Formula & Symmetry & Case & Theory & Remark & Cell volume per atom [Å³ per atom] & experiment \\
\hline
BrCl (bromine monochloride) & Cmcm & - & PBEsol+D4 & doubtful: it relaxed to a cell whose proportions differ from the given one's by over 8% & 27 & - \\
BrCs3I2 & P-3m1 & - & HSE06 & - & 56 & - \\
Al3Ru2 & P-3m1 & - & AM05 & - & 15 & - \\
GeSi5Sn2 & P-42m & uniaxial [110] strain of +3% & r2SCAN & - & 24 & - \\
Al2BaCu2Mg & P-3m1 & - & r2SCAN+SOC & - & 22 & - \\
Ag2CdZrS4 & I-42m & - & r2SCAN & - & 25 & - \\
GeSi4Sn & P3m1 & uniaxial [0001] strain of +0.8% & PET-MAD-S 1.6 (machine-learned potential) & - & 23 & - \\
NbO7Sc2V & Cm & - & HSE06 & - & 13 & - \\
glaserite-type Cs3Mo2NaO8 & - & - & HSE06 & - & 21 & - \\
NbRhGe & F-43m & +1% uniaxial strain along [110] & PBEsol & - & 17 & - \\
Hf3SSe4Te & P3m1 & uniaxial [11-20] strain of -1% & HSE06+D3(BJ) & - & 24 & - \\
MoSi4Ti & F222 & - & rev-vdW-DF2 & - & 14 & - \\
Sc4AgAl3 & I4/mmm & - & HISS & - & 20 & - \\
1T-titanium disulfide & P-3m1 & - & rVV10 & - & 20 & volume = 18.96 Å³/atom (diffraction) \\
Al2As5In3 & I-4m2 & - & PBEsol & - & 26 & - \\
Au2S3Si & Cc & - & vdW-DF-C09 & - & 20 & - \\